How well do first-principles methods describe fluorite-type LaH2 (Fm-3m)?

Density. Calculations give 5.15 g/cm³ with DFT (r2SCAN), 5.16 g/cm³ with DFT-PBE, 5.2 g/cm³ with r2SCAN+rVV10 and 5.344 g/cm³ with DFT-PBEsol. In the lab it is 5.14 g/cm³ (fcc) and 5120 kg/m³, or 5.12 g/cm³.

Thermal expansion at 300 K. Calculations give 4.684 10⁻⁶/K with DFT (LDA) and 5.333 10⁻⁶/K with DFT-PBEsol. Experiment gives 10.6 10⁻⁶/K (300 to 923 K).

Formation energy. Calculations give -0.773 eV/atom with r2SCANh, -0.739 eV/atom with DFT (r2SCAN), -0.758 eV/atom with r2SCAN+D3, -0.599 eV/atom with BEEF-vdW, -0.628 eV/atom with revPBE+D3(BJ), -0.606 eV/atom with AM05, -0.742 eV/atom with r2SCAN+SOC, -0.674 eV/atom with DFT-PBEsol, -0.754 eV/atom with DFT (LDA), -0.629 eV/atom with DFT-PBE, -0.738 eV/atom with hybrid DFT (HSE06), -0.749 eV/atom with B3LYP, -0.752 eV/atom with r2SCAN+rVV10 and -0.753 eV/atom with PBE0. Experiment gives -208 kJ/mol, or -0.719 eV per atom (formation enthalpy, roughly), -49.7 kcal/mol, or -0.718 eV/atom (formation enthalpy, dissociation pressure) and -207.5 kJ/mol, or -0.7169 eV/atom (formation enthalpy).

Resistivity at 300 K. Calculations give 15.92 μΩ cm with DFT-PBEsol and 21.6 μΩ cm with DFT (r2SCAN). Measurements give 30 μΩ cm (295 K).

Volume. Calculations give 15.08 Å³/atom with SCAN, 15.06 Å³/atom with PBE0, 15.14 Å³/atom with MS-PBEl, 14.6 Å³/atom with DFT-PBEsol, 14.31 Å³/atom with DFT (LDA), 14.6 Å³/atom with PBE+D3(BJ), 15.05 Å³/atom with PET-OMat (a learned potential that was trained on PBE), at its own relaxed structure and not DFT's, 15.13 Å³/atom with rSCAN, 14.77 Å³/atom with MACE-MPA-0 (a learned potential that was trained on PBE), at its own relaxed structure and not DFT's, 15.11 Å³/atom with DFT-PBE, 15.16 Å³/atom with DFT (r2SCAN), 14.6 Å³/atom with WC, 15.04 Å³/atom with hybrid DFT (HSE06) and 15.06 Å³/atom with HISS. In the lab it is 15.17 Å³/atom (diffraction), 15.09 Å³/atom (diffraction) and 15.00 Å³/atom (diffraction).

Debye temperature. Calculations give 352.6 K with PET-MAD-S 1.6 (machine-learned potential), 369.1 K with MACE-MPA-0 (machine-learned potential), 358.9 K with HSEsol, 337.3 K with DFT-PBEsol, 333.7 K with DFT (LDA), 330.6 K with PET-OMat-S (machine-learned potential), 344.3 K with PW91, 358 K with DFT (r2SCAN), 342 K with DFT-PBE, 344.5 K with rev-vdW-DF2, 361.5 K with hybrid DFT (HSE06), 348.3 K with optB88-vdW and 339.5 K with PBE+D3(BJ). In the lab it is 243 K and 348 K (calorimetric, low-temperature heat capacity).